DFT results

LiNbFeSn (space group F4̄3m, cubic) by HSE06 → calculated band gap 1.2 eV
α-SnO (space group P4/nmm), -3% uniaxial strain along [110] by r2SCAN+D3(BJ) → volume per atom 17 Å³ per atom [experiment: unstrained SnO (P4/nmm): volume = 18.13 Å³/atom (296 K, diffraction)]
Tl₄BiSb₃ (space group I4/mmm, tetragonal) by HSE06+D3(BJ) → softest optical mode frequency at q = 0 (negative if unstable) -76.52 cm⁻¹
wolframite-type GaTaO4 (space group P2/c), +2.4% biaxial strain in the (001) plane, other dimensions held by PBEsol → total energy per atom referenced to zero strain 17.50 meV per atom, average in-plane stress (tensile positive) 10.38 GPa
Sn2TiO4 (space group P42/mbc) by vdW-DF2 (remark: doubtful: it includes the strain energy of another functional's geometry) → formation energy per atom -2.3 eV per atom
GeSn₂SiO₈ (space group Cmm2, orthorhombic) by r²SCAN (remark: without LO-TO splitting) → highest phonon wavenumber at q = 0 (without LO–TO splitting) 844 cm⁻¹
SrO₂ (strontium peroxide) (space group C2/c, monoclinic) by r²SCAN → κl,avg (300 K) 4.146 W/(m·K), κl,avg (300 K, no isotope scattering) 4.153 W/(m·K)
Pt₃IrSi₂ (space group Cm, monoclinic) by optB86b-vdW (remark: doubtful: it includes the strain energy of another functional's geometry) → formation energy per atom -0.7 eV per atom
LiHfPtIn (space group F4̄3m, cubic) by HSE06 → calculated direct band gap 2.294 eV
CuGeP₂ (space group I4̄2d, tetragonal), (001) biaxial strain, ε = +2% by PET-OMat-S (machine-learned potential) → total energy per atom referenced to zero strain 3.921 meV per atom, average in-plane stress (tensile positive) 1.655 GPa
zinc-blende MgSe (space group F-43m), +1.6% biaxial strain in the (001) plane by HSE06 → calculated band gap 3.5 eV [experiment: unstrained MgSe (zinc blende, F-43m): band gap = 4.05 eV (300 K)]
Fr₃Cs₂HBr₄ (space group C2/m, monoclinic) by AM05 → electron effective mass 0.61 m₀